## GaSbO4 (P3121)
HSE06@PBE results
computed lowest direct bandgap: 3.854 eV

## Li₂HfWO₆ (lithium hafnium tungsten oxide) (P4/m, No. 83)
DFT-PBEsol results
remark: doubtful
computed lowest direct bandgap: 2.186 eV

## CdZn₄Se₅ (cadmium zinc selenide) (R3m, No. 160), biaxially strained by -1% in the (0001) plane
DFT-PBEsol results
computed lowest direct bandgap: 0.773 eV
experiment: Cd0.2Zn0.8Se (alloy, zincblende, F-43m): band gap = 2.37 eV (film, 300 K, spectroscopic ellipsometry)

## Al₆P₄SbAs (Cm, No. 8)
PBE0 results
computed lowest direct bandgap: 2.515 eV

## Ca₂PI (R3̄m, No. 166), under uniaxial strain of -1.2% in the [112̄0] direction
DFT-PBE results
computed lowest direct bandgap: 1.864 eV

## Sb2S3 (C2/m), -1.5% uniaxial strain along [100]
PBE0@PBE results
computed lowest direct bandgap: 2.124 eV
experiment: unstrained Sb2S3 (Pnma): smallest direct gap = 1.72 eV (single crystal, direct, optical absorption)

## Li₂TaNbO₆ (lithium tantalum niobium oxide) (R3, No. 146)
DFT-PBEsol results
computed lowest direct bandgap: 3.526 eV

## ZrGeO4 (P4/nbm)
DFT-PBE results
computed lowest direct bandgap: 3.438 eV

## Pb₂ZrTiO₆ (lead zirconate titanate 50/50) (P4/mmm, No. 123), initialized in the P4/mmm phase
PBEsol0 results
remark: doubtful: the step to a band edge, which was taken from another method's bands, may not hold here
computed lowest direct bandgap: 4.312 eV

## TiZrS₄ (titanium zirconium sulfide) (P3̄m1, No. 164), biaxially strained by +1.2% in the (0001) plane
PW91 results
computed lowest direct bandgap: 0.297 eV

## MgZn2PAs (P3m1)
PBE0@PBE results
computed lowest direct bandgap: 2.324 eV

## SnGe2Si3N8 (Pm), +2% uniaxial strain along [010]
HSE06@PBE results
computed lowest direct bandgap: 3.756 eV

## wurtzite AlN (P63mc)
DFT-HSE06 results
computed lowest direct bandgap: 5.552 eV
experiment: band gap = 6.1 eV (wurtzite, 0 K)

## CaCdMo₂O₈ (calcium cadmium molybdenum oxide) (I4̄, No. 82), +1% (100) biaxial strain, out-of-plane dimension fixed
DFT-PBEsol results
computed lowest direct bandgap: 2.678 eV

## HfZrTi2O8 (I-4)
DFT-HSE06 results
computed lowest direct bandgap: 4.951 eV

## Al₃PAs₂ (I4̄m2, No. 119), under uniaxial strain of +1.2% in the [001] direction
HSE06@PBE results
computed lowest direct bandgap: 2.556 eV

## HfZrO₄ (hafnium zirconate) (P4̄m2, No. 115)
DFT-r2SCAN results
computed lowest direct bandgap: 4.872 eV

## Ti₃SiO₈ (C2/m, No. 12)
DFT-PBE results
computed lowest direct bandgap: 1.391 eV

## TiSn2S4Se2 (P3m1), +2.25% shear strain between [1-100] and [0001]
HSE03 results
computed lowest direct bandgap: 0.877 eV

## GeS (germanium(II) sulfide) (P6₃mc, No. 186), 2 GPa
DFT-HSE06 results
computed lowest direct bandgap: 1.163 eV
experiment: GeS (Pnma) at ambient pressure: smallest direct gap = 1.59 eV (single crystal, 295 K, photoreflectance)

## Ba₂ZrTiO₆ (barium zirconium titanium oxide) (Amm2, No. 38), biaxially strained by -3% in the (001) plane
DFT-HSE06 results
computed lowest direct bandgap: 4.597 eV

## PbHgS₂ (lead mercury sulfide) (R3m, No. 160)
GW (G0W0 from PBE) results
computed lowest direct bandgap: 1.215 eV

## Ga₂AlN₃ (gallium aluminum nitride) (P3m1, No. 156), biaxially strained by -1.2% in the (101̄0) plane
HSE06@PBE results
computed lowest direct bandgap: 3.541 eV
experiment: Ga2AlN3 (alloy, P63mc): band gap = 4.09 eV (film, photoluminescence peak)

## AuBiCl4 (Cmmm), at 1.5 GPa
HSE06@PBE results
computed lowest direct bandgap: 2.007 eV